* tantalum arsenide (P6_3mc): SCAN (remark: doubtful: it includes the strain energy of another functional's geometry) ΔEf 0.21 eV atom⁻¹
* YSc2N3 (C2/m), +1% biaxial strain in the (001) plane: PBE lattice constant a 5.756 Å, unit-cell edge length b 9.974 Å, lattice constant c 5.676 Å, mass per unit volume 4.781 g/cm³, mean NN distance 2.297 Å, minimum first-shell coordination distance d_min of Y 2.389 Å
* BeLa2Sb2Te (P-6m2), under 6 GPa: GW (G0W0 from PBE) calculated lowest direct bandgap 1.025 eV
* ScGaB2N4 (P-42m), -0.8% uniaxial strain parallel to [110]: PBE me* 1.11 m_e
* lutetium tantalate (P1): PBE me* 1.99 m_e
* intermetallic Co3RhAl4 (Im-3m): PET-OMAD-S (machine-learned potential) mean atomic volume 11.8 Å³/atom
* zirconium niobium chloride (ZrNbCl6) (Fm-3m): RPBE ΔEf -1.45 eV atom⁻¹
* Rb2N2O3Se2S (Pm), (001) in-plane biaxial strain of +1.6%, no out-of-plane cell relaxation: HSE06@PBE calculated band gap 2.04 eV
* Sc2BN3 (P-3m1): PBE (remark: doubtful: the gap is so narrow that the bands may be crossed or inverted) calculated lowest direct bandgap 1.629 eV
* ordered SnS1.25Se0.75 (Cm), ε_biax = -3% in the (100) plane: PBEsol mean atomic volume 23.5 Å³/atom
* iron phosphorus trisulfide (C2/m): HSEsol net magnetization 0.80 μB per atom
* cubic potassium hexabromostannate, under 2 GPa: GLLB-SC me* 0.30 m_e
* ditantalum silicide (I4/mcm), ε_biax = +1% in the (001) plane: PBEsol lattice constant a 6.205 Å, lattice constant c 5.004 Å, mass per unit volume 13.44 g/cm³, mean NN distance 2.593 Å, minimum first-shell coordination distance d_min of Si 2.502 Å, largest Si–ligand distance in the first coordination shell 2.638 Å; vs measured: unstrained Ta2Si (Al2Cu type, I4/mcm): density 13.56 g/cm³; unstrained Ta2Si (CuAl2 type, I4/mcm): a = 6.157, c = 5.04 Å
* Pb3C2Ge (P3m1): PBEsol mean atomic volume 22.0 Å³/atom
* Ag5CuSn2 (Pmm2), +1.5% biaxial strain in the (001) plane: PBEsol (remark: doubtful) strain energy Es 3.187 meV/atom
* potassium fluoride (Fm-3m), +0.5% uniaxial strain parallel to [111]: LDA calculated band gap 6.37 eV; vs measured: unstrained KF (Fm-3m): band gap 10.8 eV